Sr2Nb2O7 (space group C2/m) by SevenNet-0 (machine-learned potential) (remark: without LO-TO splitting) → top zone-centre optical mode 820 1/cm [measured: Sr2Nb2O7 (Cmc21): highest zone-centre phonon = 864.9 cm⁻¹ (300 K, Raman scattering)]